DFT results

ZrNbN2 (P63mc), Hf substituting for Zr, 25% Hf / r2SCAN / a-axis length: 3.158 angstrom / cell length c: 10.67 angstrom / average distance from the impurity site to the 6 nearest atoms: 2.240 angstrom / volumetric strain based on volume per atom: -0.427 %
AsNV₃ (#63) / r2SCAN / a-axis length: 3.150 angstrom / unit-cell parameter b: 9.996 angstrom / cell length c: 7.526 angstrom / ρ: 6.777 g/cm3 / mean NN distance: 2.091 angstrom / minimum atomic pair distance r_min: 1.922 angstrom
rhombohedral BaBiO3 (R-3), Co substituting for Bi (site 2 of 2), 1 in 6 / r2SCAN / a-axis length: 6.052 angstrom / cell length c: 14.82 angstrom / average distance from the impurity site to the 6 nearest atoms: 2.096 angstrom / volumetric strain based on volume per atom: -5.447 %
Ag₃In₉Ni₂Pd (#156) / r2SCAN / a-axis length: 4.612 angstrom / cell length c: 16.58 angstrom
Sr4HgPb2 (R-3m), Ge substituting for Pb, 1 in 8 / r2SCAN / a-axis length: 5.686 angstrom / cell length c: 27.84 angstrom / average distance from the impurity site to the 8 nearest atoms: 3.387 angstrom / volumetric strain based on volume per atom: -1.635 %
Al₂NTi₆ (#225) / PBEsol / a-axis length: 8.103 angstrom
CGe₂Si (#160) / r2SCAN / a-axis length: 3.574 angstrom / cell length c: 36.20 angstrom
GaNiTa (#107) / r2SCAN / a-axis length: 2.857 angstrom / cell length c: 10.25 angstrom / ρ: 12.28 g/cm3 / mean NN distance: 2.537 angstrom / minimum atomic pair distance r_min: 2.459 angstrom
ZrTiPt2Si2 (Pmc21) / r2SCAN / a-axis length: 3.854 angstrom / unit-cell parameter b: 7.454 angstrom / cell length c: 6.509 angstrom
ordered Cd₀.₅Hg₀.₅S₀.₅Te₀.₅ (#24), aluminum dopant on a mercury site (Al_Hg), 1 in 8 / r2SCAN / a-axis length: 6.235 angstrom / unit-cell parameter b: 6.261 angstrom / cell length c: 12.36 angstrom / average distance from the impurity site to the 4 nearest atoms: 2.476 angstrom / volumetric strain based on volume per atom: -0.450 %
BaMgSi (#62), aluminum dopant on a magnesium site (Al_Mg), 1 in 8 / PBEsol / a-axis length: 8.091 angstrom / unit-cell parameter b: 4.682 angstrom / cell length c: 8.321 angstrom / average distance from the impurity site to the 4 nearest atoms: 2.749 angstrom / volumetric strain based on volume per atom: -1.505 %
scheelite-type MoO₄Sr (#88) / r2SCAN / a-axis length: 5.411 angstrom / cell length c: 11.98 angstrom; vs measured: a = 5.4 Å (powder XRD)
In4Ga2P3As3 (Pm), Si substituting for Ga (next to 1 As and 3 P), 1 in 4 / r2SCAN / a-axis length: 7.143 angstrom / unit-cell parameter b: 4.176 angstrom / cell length c: 10.11 angstrom / average distance from the impurity site to the 4 nearest atoms: 2.369 angstrom / volumetric strain based on volume per atom: -0.185 %
Ca₃N₃Ni₄Si₄ (#139) / r2SCAN / a-axis length: 3.631 angstrom / cell length c: 29.30 angstrom
Sc2S (P4/nmm) / PBEsol / a-axis length: 3.605 angstrom / cell length c: 9.236 angstrom / ρ: 3.375 g/cm3 / mean NN distance: 2.512 angstrom / average nearest-neighbor distance around S (CN = 6): 2.539 angstrom
AgFPoRa (#129) / HSE06 / a-axis length: 4.722 angstrom / cell length c: 9.992 angstrom / ρ: 8.375 g/cm3 / mean NN distance: 2.875 angstrom / minimum atomic pair distance r_min: 2.770 angstrom
AlB₂LuO₆ (#148), chlorine dopant on an oxygen site (Cl_O), 1 in 24 / HSE06 / a-axis length: 4.717 angstrom / cell length c: 15.19 angstrom / average distance from the dopant atom to the nearest neighboring atom: 1.981 angstrom / volumetric strain based on volume per atom: 2.944 %
La2Cu2O5 (P42/m), Ba substituting for La, 1 in 8 / r2SCAN / a-axis length: 6.700 angstrom / cell length c: 5.534 angstrom / average distance from the impurity site to the 8 nearest atoms: 2.688 angstrom / volumetric strain based on volume per atom: 1.633 %
BaSrPdAg (F-43m) / r2SCAN / a-axis length: 7.782 angstrom
Pd₈Rh (#139) / r2SCAN / a-axis length: 8.265 angstrom / cell length c: 3.895 angstrom / ρ: 11.91 g/cm3 / mean NN distance: 2.738 angstrom / minimum atomic pair distance r_min: 2.734 angstrom
Pb₇Se₅Te₂ (#12), indium dopant on a lead site (In_Pb) (site 1 of 4), 1 in 21 / PBEsol / a-axis length: 7.573 angstrom / unit-cell parameter b: 4.380 angstrom / cell length c: 25.06 angstrom / average distance from the impurity site to the 6 nearest atoms: 2.936 angstrom / volumetric strain based on volume per atom: -0.704 %
Sc5S7 (C2/m) / r2SCAN / a-axis length: 12.06 angstrom / unit-cell parameter b: 3.579 angstrom / cell length c: 11.07 angstrom
ScSnO2 (R-3m) / r2SCAN / a-axis length: 3.203 angstrom / cell length c: 20.08 angstrom / ρ: 5.463 g/cm3 / mean NN distance: 2.169 angstrom / minimum atomic pair distance r_min: 2.126 angstrom
InTe (#140), scandium dopant on an indium site (Sc_In) (4-fold site), 1 in 16 / PBEsol / a-axis length: 8.312 angstrom / cell length c: 7.058 angstrom / average distance from the impurity site to the 4 nearest atoms: 2.797 angstrom / volumetric strain based on volume per atom: -0.118 %